DFT results

crystal	space group	case	method	remark	volume [Å³ per atom]	measured
Sn5SSe4	C2/m	-	GGA-PBEsol	-	26	-
trigonal NbWSSe₃	P3m1, trigonal	(0001)-plane biaxial strain: +0.8%	BEEF-vdW	-	23	-
thortveitite-type indium germanate	C2/m, monoclinic	-	MACE-MPA-0 (machine-learned potential)	-	13	volume = 12.73 Å³/atom (300 K, diffraction)
orthorhombic MoRu₇	Fmm2, orthorhombic	-	PET-MAD-S 1.6 (machine-learned potential)	-	14	-
orthorhombic Al₂B₃N₅	Imm2, orthorhombic	-	LDA	-	7	-
β-vanadia	-	-	SCAN+rVV10	-	11	V2O5 (Pmmn): volume = 12.65 Å³/atom (diffraction)
trigonal MgCd₅Se₂Te₄	P3m1, trigonal	-	GGA-PBEsol	-	32	-
delafossite InCuO2	R-3m	-	r²SCAN	-	14	volume = 13.60 Å³/atom (diffraction)
triclinic In₂AlGaSe₄	P1, triclinic	-	GGA-PBEsol	-	26	-
CaCu2P2	I4/mmm	-	HSE	-	16	-
orthorhombic Ca₃SiO	Imma, orthorhombic	-	GGA-PBEsol	-	20	Ca3SiO (Pnma): volume = 20.98 Å³/atom (diffraction)
trigonal HfV₂Rh₉	P3̄m1, trigonal	-	MACE-MPA-0 (machine-learned potential)	-	14	-
TiAg3	P63/mmc	-2% biaxial strain in the (0001) plane	HSE	doubtful	17	-
AgInSb	Ima2	-	optB88-vdW	-	25	-
Y2RhGe	Amm2	-	r²SCAN	-	22	-
Ca2ScTaO6	R-3	-	GGA-PBEsol	-	12	-
Mg3CdS4	P-43m	-0.75% uniaxial strain along [001]	r²SCAN	-	23	-
rhombohedral HgHfCl₆	R3̄, rhombohedral	+4.5% strain applied along the [0001] axis	GGA-PBEsol	-	25	-
tetragonal vanadium pentafluoride (VF₅)	P4/n, tetragonal	-	SevenNet-l3i5+D3(BJ) (machine-learned potential)	-	14	VF5 (Pnma): volume = 14.16 Å³/atom (diffraction)
Sc3GeTe2	P-3m1	-	rMS-RPBEl	-	24	-
trigonal SiGe₄C	P3m1, trigonal	external pressure of 1.5 GPa	GFN1-xTB (tight binding)	-	20	-
La2N	P-3m1	-	r2SCAN+rVV10	-	26	-
tetragonal Zr₈AlIn	P4/m, tetragonal	-	r²SCAN	-	22	-
orthorhombic Ta₂NbSi₆	C222, orthorhombic	-	MS-B86bl	-	14	-